Computed values

Q: What does PBE+D4 give for the (010) monoclinic ordered In0.5Ga0.5Sb surface (space group Cm) (5.7 Å film)?
A: The WF is 4.37 eV.

Experimentally, InSe (P63/mmc) has a band gap of 1.34 eV (as the energy of the lowest free exciton, at 17 K, by optical absorption, on a single crystal).
Q: What does HSE06@PBE give for a two-dimensional crystal of β-indium monoselenide (3 layers)?
A: The theoretical minimum direct band gap is 1.430 eV.

Task: estimate the DFT (r2SCAN) result for a two-dimensional crystal of ordered InTe0.5Se0.5.
Answer: theoretical VBM–CBM gap 1.77 eV

Q: What does DFT-PBEsol give for the (11-20) surface of PbSnSSe (space group R3m) (6.3 Å film)?
A: The theoretical VBM–CBM gap is 0.28 eV.